formula & space group & method & result & experimental value \\
\hline
tetragonal CsAuI3 perovskite & I4/mmm & BEEF-vdW & lattice parameter along the a axis 8.609 Å; cell length c 12.596 Å & a = 8.284, c = 12.092 Å (297 K, diffraction) \\
CsLu7S11 & Cmce & DFT-PBEsol & lattice parameter along the a axis 15.086 Å; unit-cell parameter b 13.212 Å; cell length c 18.606 Å & a = 15.228, b = 13.357, c = 18.777 Å (293 K, diffraction, on the paper's own axes) \\
NaVSi2O6 & C2/c & vdW-DF-cx & magnetization M 0.2 Bohr magnetons per atom & - \\
Ba2O7Si2Zn & C2/c & DFT (LDA) & mean atomic volume 14 A^3/atom & volume 14.81 Å³/atom (293 K, diffraction) \\
Sr5Nb4O15 & P-3c1 & r2SCAN+D4 & heat of formation -3.3 eV/atom & - \\
yellow-phase CsSnI3 & Pnma & BEEF-vdW & lattice parameter along the a axis 10.941 Å; unit-cell parameter b 4.891 Å; cell length c 18.323 Å & a = 10.35, b = 4.763, c = 17.684 Å (300 K, diffraction, on the paper's own axes) \\
nickel chromite (NiCr2O4) & Fd-3m & HSEsol & heat of formation -2.1 eV/atom & formation enthalpy -1375.7 kJ/mol (cubic, 298 K) \\
M'-yttrium tantalate & - & r2SCAN+D4 & mean atomic volume 12 A^3/atom & volume 12.21 Å³/atom (diffraction) \\
HfPtSn & F-43m & DFT-r2SCAN & lattice parameter along the a axis 6.344 Å & a = 6.31 Å (diffraction) \\
CaBi2 & Cmcm & PBE+D3 & mean atomic volume 30 A^3/atom & volume 30.82 Å³/atom (diffraction) \\
spinel MnFe2O4 & Fd-3m & DFT-PBE & magnetization M 0.7 Bohr magnetons per atom & saturation moment per atom 0.714 μB (spinel, 0 K) \\
rock-salt LiCl & Fm-3m & BEEF-vdW & mean atomic volume 17 A^3/atom & volume 17.00 Å³/atom (diffraction) \\